Simulation summary

Within r2SCAN meta-GGA, orthorhombic Mn2CrB4 (Immm) is found to have a crystal density of 6.01 g/cm^3, an energy relative to competing phases of 2 meV atom⁻¹, an energy of cohesion of 5.38 eV per atom and a N(EF) of 0.37 per eV per atom. Within the RPA on the volume (on r²SCAN's orbitals), rhombohedral MgAl2S4 (magnesium thioaluminate) (R-3m) is found to have a volume in the random-phase approximation of 20.74 A^3/atom. Experiment gives MgAl2S4 (Pnma) a volume of 19.10 Å³/atom (diffraction). monoclinic Co2AsO4Cl (P21/m) was studied in DFT (PBEsol), where its average volume per atom equals 13.4 A^3/atom. In the lab, it shows a volume of 13.98 Å³/atom (diffraction). Within r2SCAN meta-GGA, orthorhombic VCaNaO4 (Cmcm) is found to have a formation energy of -2.84 eV per atom. Within r2SCAN meta-GGA, monoclinic RhCoMn2As2 (Pm) is found to have a crystal density of 8.25 g/cm^3, an energy relative to competing phases of 23 meV atom⁻¹, an energy of cohesion of 4.13 eV per atom and a N(EF) of 0.46 per eV per atom. The (301) surface of MnCo8 (I4/mmm) was studied in r2SCAN meta-GGA, where its workfunction equals 4.87 eV. rhombohedral PdNi (R-3m) was studied in r2SCAN meta-GGA, where its crystal density equals 10.44 g/cm^3, its energy relative to competing phases equals 49 meV atom⁻¹, its energy of cohesion equals 4.34 eV per atom and its N(EF) equals 0.49 per eV per atom. Within r2SCAN meta-GGA, orthorhombic ordered MgSe0.8S0.2 (Immm) is found to have a formation energy of -1.50 eV per atom.